Calculated properties

Formula	Symmetry	Case	Functional	Volume [Å³/atom]	experimental value
orthorhombic MnNi2	Cmmm, #65	-	r²SCAN	12	-
monoclinic GeAsTe3	P2_1/m, #11	-	HSE06+D3	26	-
orthorhombic Li2MoO4	Fddd, #70	without spin polarization	HSE	15	Li2MoO4 (R-3): volume 13.49 Å³/atom (150 K, diffraction)
orthorhombic Pd2CuSn	Pmma, #51	-	r²SCAN	15	-
tetragonal CsSrP	P4/nmm, #129	-	r²SCAN	39	-
monoclinic BaSrIr	P2_1/m, #11	-	r2SCAN+rVV10	40	-
hexagonal Y6MnBi2	P-62m, #189	-	r²SCAN	29	-
monoclinic Ac5Rh2O12	C2/m, #12	-	r²SCAN	17	-
orthorhombic TaO(AsO4)	Pnma, #62	-	r²SCAN	16	-
orthorhombic LaSi2P6	Cmc2_1, #36	-	r2SCAN+rVV10	21	-
Ag2HgSnSe3S	Cm	-	r2SCAN+rVV10	27	-
rhombohedral Cr16Ta15VO88	R3m, #160	-	r2SCAN+rVV10	14	-